Calculated properties

formula; symmetry; case; experiment; functional; remark; result
PtMn; P4/mmm; -; -; DFT-LDA; doubtful: the run may have ended in a false, metastable or unconverged electronic or spin state; "near-Fermi-level density of states (DOS, window half-width ≈ 0.4 eV) 0.807 states/eV per atom; E_MCA (positive: easy axis, negative: easy plane) -0.107 meV atom⁻¹; MAE per unit volume (positive for easy-axis anisotropy) -1.294 MJ/m³"
Nb11Mo; No. 71; constrained to the V11Mo lattice; -; DFT-LDA; -; near-Fermi-level density of states (DOS, window half-width ≈ 0.4 eV) 0.860 states/eV per atom
Al8N4P2SbAs; Cm; -; -; hybrid DFT (HSE06); -; near-Fermi-level density of states (DOS, window half-width ≈ 0.4 eV) 0.139 states/eV per atom
Mn4Co8SnPb3; No. 221; +1.6% strain along [001], no Poisson relaxation; -; DFT (PBEsol); -; "near-Fermi-level density of states (DOS, window half-width ≈ 0.4 eV) 0.536 states/eV per atom; DOS spin polarization near EF 29.42 %; maximum local spin moment 3.330 Bohr magnetons; strain energy 2.397 meV atom⁻¹; σ_uniaxial (tensile > 0) 3.641 GPa"
W4RuRhAl6; No. 164; -; -; DFT (PBEsol); -; near-Fermi-level density of states (DOS, window half-width ≈ 0.4 eV) 0.466 states/eV per atom
KV2S2O; No. 123; -0.8% biaxial strain parallel to (001); -; DFT (r2SCAN); -; "near-Fermi-level density of states (DOS, window half-width ≈ 0.4 eV) 0.284 states/eV per atom; maximum local spin moment 1.677 Bohr magnetons; strain energy 1.837 meV atom⁻¹; average in-plane stress (σxx + σyy)/2 (tensile > 0) -2.074 GPa"
V5Rh6Ni; No. 71; -3% strain along [100], no Poisson relaxation; -; r2SCAN+rVV10; -; near-Fermi-level density of states (DOS, window half-width ≈ 0.4 eV) 0.900 states/eV per atom
Y6FeO12; No. 148; -; -; DFT (PBEsol); -; "near-Fermi-level density of states (DOS, window half-width ≈ 0.4 eV) 0.476 states/eV per atom; DOS spin polarization near EF -27.01 %"
VMo3S7Se; No. 156; -; -; DFT (r2SCAN); -; "near-Fermi-level density of states (DOS, window half-width ≈ 0.4 eV) 0.104 states/eV per atom; DOS spin polarization near EF -45.62 %; maximum local spin moment 0.955 Bohr magnetons"
Cu3VSe4 (copper vanadium selenide); No. 44; -; -; DFT (PBEsol); -; near-Fermi-level density of states (DOS, window half-width ≈ 0.4 eV) 0.439 states/eV per atom
BaV3O8; No. 12; +2% biaxial strain in (001), no Poisson relaxation; -; DFT (PBEsol); doubtful: the average over energy may be far from the value at the Fermi level itself, and can even change the other way; near-Fermi-level density of states (DOS, window half-width ≈ 0.4 eV) 0.306 states/eV per atom
Zr5Al3C; No. 193; -; -; DFT (PBEsol); -; near-Fermi-level density of states (DOS, window half-width ≈ 0.4 eV) 0.748 states/eV per atom
Sb5AlN3As3; No. 156; -; -; DFT (PBEsol); -; near-Fermi-level density of states (DOS, window half-width ≈ 0.4 eV) 0.425 states/eV per atom
LiMgPdSn; No. 129; -; -; rev-vdW-DF2; -; near-Fermi-level density of states (DOS, window half-width ≈ 0.4 eV) 0.285 states/eV per atom
UPd2Si2; I4/mmm; -; ordered moment 2.3 μB (for U); hybrid DFT (HSE06); -; "near-Fermi-level density of states (DOS, window half-width ≈ 0.4 eV) 0.580 states/eV per atom; maximum local spin moment 2.516 Bohr magnetons"
HfZr2Co9; R-3m; -2% biaxial strain in the (0001) plane; -; DFT (PBEsol); -; "near-Fermi-level density of states (DOS, window half-width ≈ 0.4 eV) 1.429 states/eV per atom; strain energy 14.63 meV atom⁻¹; average in-plane stress (σxx + σyy)/2 (tensile > 0) -9.883 GPa"